Computed values

rVV10 predicts that BiSbTe3 (Cm) has a formation energy of -0.2 eV atom⁻¹.

SevenNet-l3i5 (machine-learned potential) gives wurtzite cadmium telluride a V/N of 36 Å3/atom. When CdTe (F-43m) is measured, the volume is 34.01 Å³/atom (diffraction).